formula, space group, system, expt., theory, remark, result
AgCuZn₂, "I-4m2, tetragonal", "(1 0 0) surface plane, film 5.6 angstroms in thickness", -, HSE06, -, D(E) averaged from about 0.2 eV below to about 0.2 eV above E_F 0.265 states/eV per atom
MgTe₃Zn₂, "Cmc2₁, orthorhombic", -, -, PET-OMat-S (machine-learned potential), -, E_f -0.60 eV per atom
CdF₂, "P4₂/mnm, tetragonal", -, CdF2 (Fm-3m): volume 13.03 Å³/atom (diffraction), HSE06, -, average volume per atom 15.5 Å^3/atom
Co₂NiSe₄, "C2/m, monoclinic", "(0 1 0) surface plane, film 7.1 angstroms in thickness", -, r²SCAN, doubtful: it includes the strain energy of another functional's geometry, specific surface energy 0.80 J m-2
Bi2Ge3O9, P63/m, "Ti substituting for Bi, 1 in 4", -, r2SCAN+D3(BJ), -, a-axis length 6.879 Å; unit-cell edge length c 9.867 Å; average bond length at the dopant site (3 nearest neighbors) 1.897 Å; relative variation of the volume per atom -2.117 %
Hg₃SeTe₂, "Imm2, orthorhombic", "(0 1 0) surface plane, film 20.3 angstroms in thickness", -, GGA-PBEsol, -, workfunction 4.91 eV
TlCdSbBr6, P312, "(11-20) surface, 7.1 Å film", -, MACE-MPA-0+D3(BJ) (machine-learned potential), -, specific surface energy 0.16 J m-2
Al₃Ga₂RuSc₃, "P-62m, hexagonal", "(10-10) surface plane, film 5.7 angstroms in thickness", -, r²SCAN, -, workfunction 3.40 eV
ilmenite-type Cl₃MnNa, -, "(10-11) surface plane, film 5.4 angstroms in thickness", -, HSE12s, -, VBM depth below vacuum 7.23 eV
La3Fe5O12, Ia-3d, "Sr substituting for La, 1 in 12", -, r²SCAN, -, total spin magnetic moment of the cell 99 Bohr magnetons; max. atomic spin moment m_s 4.115 Bohr magnetons
AgIn₈, "I4/mmm, tetragonal", -, -, r²SCAN, -, E_f 0.02 eV per atom
bridgmanite (MgO₃Si), -, "point defect W_Mg, 1 out of 8", -, HSE06, -, a-axis length 4.987 Å; b 6.997 Å; unit-cell edge length c 4.849 Å; relative variation of the volume per atom 4.665 %
BaAg2GaGe, -, "(100) film, about 9 Å thick (on the ordered crystal's own axes), with Au for the outermost Ag", -, HSE06, doubtful, D(E) averaged from about 0.2 eV below to about 0.2 eV above E_F 0.413 states/eV per atom
Al₂GaRu₃, "Cmmm, orthorhombic", "point defect Ga_Al⁰, 24-atom simulation cell, with respect to the elemental phases", -, HSE06, doubtful: it includes the strain energy of another functional's geometry, ΔE_f 0.74 eV
La₃Sn₂Zn₂, "Immm, orthorhombic", "point defect V_La⁰ (7-fold site), 35-atom simulation cell, with respect to the elemental phases", -, r²SCAN, -, ΔE_f 2.86 eV
Al₆As₅Sb, "C222, orthorhombic", "point defect Sb_Al⁰ (next to 4 As), 24-atom simulation cell, with respect to the elemental phases", -, SCAN+rVV10, -, ΔE_f 2.82 eV
LiN₂U, "I4₁/amd, tetragonal", "(0 0 1) surface plane, film 11.0 angstroms in thickness", -, r²SCAN, -, magnetic moment per atom 0.25 μ_B/atom
Al₃Pd₅, "Pbam, orthorhombic", -, -, r2SCAN-L, -, D(E) averaged from about 0.4 eV below to about 0.4 eV above E_F 0.329 states/eV per atom
Fe3Al2B2, Cmmm, "(110) surface, 14.2 Å film", -, SevenNet-l3i5 (machine-learned potential), -, specific surface energy 2.74 J m-2
Ga₂IrLa₅, "Pbam, orthorhombic", "(1 0 0) surface plane, film 19.8 angstroms in thickness", -, rev-vdW-DF2, -, workfunction 2.65 eV
BiLa₆Sn, "P4/mmm, tetragonal", "point defect Sn_Bi⁰, supercell of 32 atoms", -, GGA-PBEsol, -, D(E) averaged from about 0.4 eV below to about 0.4 eV above E_F 1.192 states/eV per atom
Sc2V3O8, C2/m, "(100) surface, 9.9 Å film", -, GGA-PBEsol, -, D(E) averaged from about 0.2 eV below to about 0.2 eV above E_F 0.458 states/eV per atom; spin polarisation in the vicinity of the Fermi level 80.65 %; max. atomic spin moment m_s 1.220 Bohr magnetons
B₂TiW, "Pmc2₁, orthorhombic", "(0 1 0) surface plane, film 13.4 angstroms in thickness", -, r2SCAN+SOC, -, D(E) averaged from about 0.2 eV below to about 0.2 eV above E_F 0.355 states/eV per atom
AlCoCu, "F-43m, cubic", "point defect Pt_Cu, 1 out of 8", -, LDA, doubtful: it includes the strain energy of another functional's geometry, energy of substitution -0.95 eV
AgGaSTe, "Cc, monoclinic", "point defect Zn_Ga, 1 out of 8", -, PET-MAD-S 1.6 (machine-learned potential), -, energy of substitution 0.03 eV
C₂HfTaV, "R3m, rhombohedral", -, -, MACE-MPA-0 (machine-learned potential), without LO-TO splitting, ω_max(Γ) 603 cm^-1
orthorhombic N₂SiZn, "Pna2₁, orthorhombic", -, -, DD-r2SCANH, -, calculated largest energy gap near the Fermi level 5.542 eV; calculated energy gap between occupied and unoccupied states 5.542 eV
Mo₂TaTi, "P4/mmm, tetragonal", "point defect Nb_Ta, 1 out of 8", -, r²SCAN, -, a-axis length 4.512 Å; unit-cell edge length c 3.181 Å; average bond length at the dopant site (8 nearest neighbors) 2.751 Å; relative variation of the volume per atom -0.016 %
Al₁₅La₈NiPd₁₂Pt₄, "I-4m2, tetragonal", -, -, r²SCAN, -, D(E) averaged from about 0.4 eV below to about 0.4 eV above E_F 0.677 states/eV per atom
CGe₅Si₄, "R3m, rhombohedral", -, -, PET-OMat-S (machine-learned potential), -, lowest optical-branch frequency at the BZ center (negative for an imaginary mode) 53.28 cm^-1
C₅Ta₂Zr₄, "C2/m, monoclinic", -, -, MACE-MPA-0 (machine-learned potential), -, average volume per atom 13.4 Å^3/atom
MgSc2Al9, P4/mmm, "neutral Sc vacancy, 48-atom cell", -, r²SCAN, -, average outward breathing displacement of the defect's nearest neighbours -0.077 Å; largest host-atom relaxation distance 0.082 Å